Benchmark for Z-phase NbCrN

Lattice constant c
- calculated, DFT (PBEsol): 7.269 Å
- calculated, DFT (PBE): 7.368 Å
- calculated, DFT (r2SCAN): 7.359 Å
- experiment: 7.36 Å (powder X-ray diffraction)

Volume
- calculated, DFT-LDA: 10.69 Å³/atom
- calculated, SevenNet-0 (machine-learned potential): 11.39 Å³/atom
- calculated, DFT (PBEsol): 10.9 Å³/atom
- calculated, DFT (r2SCAN): 11.1 Å³/atom
- calculated, PET-OMAD-S (machine-learned potential): 10.94 Å³/atom
- calculated, rMS-RPBEl: 11.08 Å³/atom
- calculated, PET-MAD-S 1.6 (machine-learned potential): 11.18 Å³/atom
- calculated, HISS: 10.78 Å³/atom
- calculated, CHGNet 0.3.0 (machine-learned potential): 11.36 Å³/atom
- calculated, HSE12s: 10.79 Å³/atom
- calculated, DFT (PBE): 11.22 Å³/atom
- calculated, r²SCAN+rVV10: 11.21 Å³/atom
- calculated, vdW-DF-cx: 11.03 Å³/atom
- calculated, hybrid DFT (HSE06): 10.87 Å³/atom
- experiment: 11.36 Å³/atom (diffraction)

Lattice constant a
- calculated, DFT (r2SCAN): 3.007 Å
- calculated, DFT (PBE): 3.022 Å
- calculated, DFT (PBEsol): 2.995 Å
- experiment: 3.029 Å (powder X-ray diffraction)
- experiment: 3.037 Å (Z-phase)